Computed values

Calculations on the (010) surface of Cu2AsSe2S [Cmc21] (11.0 Å film) with HSE12 yield a density of states within about 0.2 eV of the Fermi energy of 0.399 states/eV per atom.
Calculations on a H<sub>i</sub><sup>×</sup> center in HfRh<sub>2</sub>Zn [Fm-3m, no. 225] (32-atom supercell, elemental reference states) with HSE06 (remark: doubtful: it includes the strain energy of another functional's geometry) yield a formation energy of 0.6 eV.
Calculations on Cs2SnBr2I2 [I4/mmm] with HSE06 yield a cell parameter a of 5.859 Å, a length of lattice vector c of 19.38 Å, a mass per unit volume of 3.986 g/cm³, an average nearest-neighbour interatomic distance of 3.276 Å and an average distance from Br to its 2 nearest neighbors of 2.929 Å.
With r2SCAN, we obtain for Ti substituting for Ta (site 1 of 2) in Ta2NbVO10 [Amm2] (1 in 4) a substitution energy of 2.1 eV.
Calculations on Cr substituting for Ta in Ta2O5 [Pmmn] (25% Cr) with GW (G₀W₀@r²SCAN) yield a calculated largest spacing between adjacent energy levels near the Fermi level of 2.358 eV and a calculated ε(lowest unoccupied) − ε(highest occupied) of 2.358 eV. As measured, undoped Ta2O5 (Amm2) has a band gap of 4.0 eV (powder, diffuse reflectance).
Calculations on a (1 1 0)-oriented surface of Fe<sub>3</sub>Pd<sub>5</sub> [P4/mmm, no. 123] (d<sub>slab</sub> = 5.7 Å) with PBEsol+DMFT yield a largest persistent d-electron local moment in the paramagnet of 2.992 μB and a maximum equal-time d-shell moment of 3.092 μB.
With HSE03, we obtain for the (110) surface of Hf5Te4 [I4/m] (22.5 Å film) a density of states within about 0.2 eV of the Fermi energy of 0.451 states/eV per atom.
With r2SCAN, we obtain for a (1 1 0)-oriented surface of SrCa<sub>5</sub>Zn<sub>4</sub> [P4/mmm, no. 123] (d<sub>slab</sub> = 5.2 Å) an average nearest-neighbour interatomic distance of 3.082 Å, a height difference between the highest and lowest nuclei in the film of 3.133 Å and a shortest interatomic distance of 2.968 Å.
With r²SCAN+rVV10, we obtain for a Fe<sub>Si</sub> center in HfNi<sub>2</sub>Si<sub>2</sub> [I4/mmm, no. 139] (1 out of 10) a density of states within about 0.4 eV of the Fermi energy of 0.588 states/eV per atom, a spin polarization near E<sub>F</sub> of -7.01 %, a total spin magnetic moment of the cell of 3.663 μB and a maximum site-projected spin moment of 2.749 μB.
With r2SCAN, we obtain for Ca<sub>4</sub>Zn<sub>3</sub>Cu<sub>3</sub>Al<sub>2</sub> [Pm, no. 6] a formation energy from the elements of -0.3 eV atom⁻¹.
With PBEsol, we obtain for a (1 0 0)-oriented surface of FeIr<sub>2</sub> [C2/m, no. 12] (d<sub>slab</sub> = 18.6 Å) (remark: not the ground state) an average nearest-neighbour interatomic distance of 2.550 Å, a height difference between the highest and lowest nuclei in the film of 17.27 Å and a shortest interatomic distance of 2.503 Å.
Calculations on Y substituting for Sr in tetragonal SrTiO3 [I4/mcm] (1 in 8) with PBEsol yield a substitution energy of -0.5 eV.